| formula | symmetry | system | theory | remark | result | experiment |
|---|---|---|---|---|---|---|
| YTi<sub>2</sub>Ru<sub>3</sub> | P4/mmm, #123 | - | MACE-MPA-0 (machine-learned potential) | - | enthalpy of formation -0.56 eV per atom | - |
| Ba2HfGeO6 | P4/mmm | +2% uniaxial strain along [100], other dimensions held | PET-OMat-S (machine-learned potential) | - | strain energy per atom 4.404 meV/atom; uniaxial stress σ (positive in tension) 4.967 GPa | - |
| Gd<sub>3</sub>O | P6<sub>3</sub>22, #182 | - | r²SCAN | - | elastic stiffness c13 32.10 GPa; elastic stiffness c33 132.1 GPa; elastic stiffness c44 30.58 GPa; maximum spin magnetic moment on a single atom 7.288 μ_B; Hill-averaged Poisson ratio 0.282; aggregate compressional wave velocity V<sub>P</sub> 3.604 km/s | - |
| BeCdGeO<sub>4</sub> | I-4, #82 | - | evGW0@r2SCAN | - | calculated E<sub>g</sub> 4.99 eV | - |
| BaLi<sub>4</sub>Sb<sub>2</sub> | R-3m, #166 | applied [0001]–[11-20] shear of +2.25% | HSE03 | - | calculated E<sub>g</sub> 0.83 eV | - |
| CoPd<sub>2</sub>PtSe<sub>6</sub> | R-3, #148 | - | optB86b-vdW | - | calculated E<sub>g</sub> 0.00 eV | - |
| ErSeI | Pmmn, #59 | - | r2SCAN+D3(BJ) | not the ground state | net spin moment 1.00 μB/atom | - |
| Ag3TeO3F3 | R3 | - | HSE06 | doubtful: it relaxed to a cell whose proportions differ from the given one's by over 8% | enthalpy of formation -0.98 eV per atom | - |
| Mn5Rh | P4/mmm | - | r²SCAN | - | average DOS within approximately ±0.2 eV of the Fermi level 0.710 states/eV per atom; spin polarization near the Fermi level -48.09 %; Hill-averaged shear modulus G<sub>H</sub> 46.97 GPa; E<sub>Hill</sub> 121.0 GPa; elastic stiffness c11 135.3 GPa; elastic stiffness c12 78.69 GPa | - |
| Ba<sub>5</sub>Sr<sub>3</sub>Ca<sub>2</sub>Zn<sub>2</sub> | Imm2, #44 | - | HSE12s+SOC | - | average DOS within approximately ±0.4 eV of the Fermi level 1.076 states/eV per atom | - |
| Ba<sub>2</sub>AuP | R3m, #160 | - | LC-ωPBE+SOC | - | atomic volume 37.6 Å^3/atom | - |
| Na<sub>2</sub>NiH<sub>4</sub> | I4/mmm, #139 | - | PET-OMat-S (machine-learned potential) | - | enthalpy of formation -0.19 eV per atom | - |
| InGaAl3Sb5 | R3m | R3m order with 21% unlike pairs | r²SCAN | - | enthalpy of formation -0.23 eV per atom | - |
| BaMgAu | P-62m, #189 | under uniaxial strain of -1.5% in the [11-20] direction | r²SCAN | - | cell length a 8.514 Å; c-axis length 4.380 Å; ρ<sub>calc</sub> 6.672 g cm⁻³; mean distance to the closest neighbouring atom 3.016 Å; distance from magnesium to the closest atom in its first coordination shell 2.774 Å; maximum first-shell bond length around magnesium 3.699 Å | - |
| AgPbOBr | P4/nmm, #129 | - | rVV10 | - | atomic volume 26.8 Å^3/atom | - |
| Sn<sub>3</sub>Ge<sub>3</sub>Se<sub>5</sub>Te | P4mm, #99 | +1.6% biaxial strain parallel to (001) | AM05 | - | strain energy per atom 5.727 meV/atom; mean biaxial stress (tension positive) 2.215 GPa | - |
| Cu<sub>4</sub>Ni<sub>2</sub>SiGeO<sub>10</sub> | Cm, #8 | under uniaxial strain of +0.75% in the [001] direction | r²SCAN | - | cell length a 9.425 Å; lattice parameter b 6.245 Å; c-axis length 8.021 Å; ρ<sub>calc</sub> 5.081 g cm⁻³; mean distance to the closest neighbouring atom 1.796 Å; distance from nickel to the closest atom in its first coordination shell 2.017 Å | - |
| ZrPt<sub>2</sub>SSe<sub>5</sub> | Cm, #8 | - | OFR2 | - | m<sub>e</sub>* 0.43 m_e | - |
| Zr3Pd4Sb4 | I-42m | - | PET-MAD-S 1.6 (machine-learned potential) | - | atomic volume 23.0 Å^3/atom | - |
| SnNb2O6 | C2/c | - | PET-MAD-S 1.6 (machine-learned potential) | - | atomic volume 13.0 Å^3/atom | volume = 12.87 Å³/atom (diffraction) |
| Ti<sub>6</sub>W<sub>5</sub>Ru | Immm, #71 | - | r²SCAN | - | atomic volume 15.7 Å^3/atom | - |
| Ag2ZnSiO4 | I-4 | - | PBEsol | - | atomic volume 12.8 Å^3/atom | Ag2ZnSiO4 (Pc): volume = 12.98 Å³/atom (diffraction) |
| FeZn<sub>2</sub> | I4/mmm, #139 | parallel spins | LDA | - | net spin moment 0.77 μB/atom | - |
| In<sub>2</sub>Al<sub>5</sub>P<sub>3</sub>As<sub>4</sub> | R3m, #160 | - | SCAN | - | m<sub>e</sub>* 0.34 m_e | - |